In the lab, KF (Fm-3m) shows an ionisation energy of 10.44 eV (photoelectric threshold). The (001) surface of KF [Fm-3m] (8.1 Å film) was studied in HSE06@PBE, where its ionization energy equals 7.80 eV.
Within SevenNet-l3i5 (machine-learned potential), Nb<sub>4</sub>AsP<sub>3</sub> [C2, No. 5] is found to have a bulk modulus B of 188 GPa.
In experiments on Fe2As (P4/nmm), the band gap is 0 eV (metallic, no gap). Within revPBE, Fe<sub>2</sub>As [P4/nmm, No. 129] is found to have a theoretical VBM–CBM gap of 0.00 eV.
Within MACE-MPA-0 (machine-learned potential), the (1 1 0) face of VNiSi [F-43m, No. 216] (5.8 Å thick film) is found to have a surface energy γ of 1.93 J m-2.